1. HfMo2Se2Te4 in No. 187: optB88-vdW (remark: doubtful: it includes the strain energy of another functional's geometry) formation energy -0.5 eV per atom
2. Ra2SeF2 in No. 139: r2SCAN formation energy -3.3 eV per atom
3. Sr4SnS5 in No. 139: WC formation energy -2.0 eV per atom
4. SiO2 (silica) in No. 87: LDA (remark: doubtful: it includes the strain energy of another functional's geometry) formation energy -3.1 eV per atom; vs measured: SiO2 (alpha, P3121): formation enthalpy = -910.94 kJ/mol (298 K)
5. Zn4HgTe5 in No. 160: LDA formation energy -0.2 eV per atom
6. NiAuSn2 in No. 164: PET-OMat-S (machine-learned potential) formation energy -0.2 eV per atom
7. RbLi2PBr6 in No. 148: LDA formation energy -1.4 eV per atom
8. CsCl-type PdCu: HSE06 (remark: doubtful: it includes the strain energy of another functional's geometry) formation energy -0.2 eV per atom; vs measured: formation enthalpy = -25.3 kJ/mol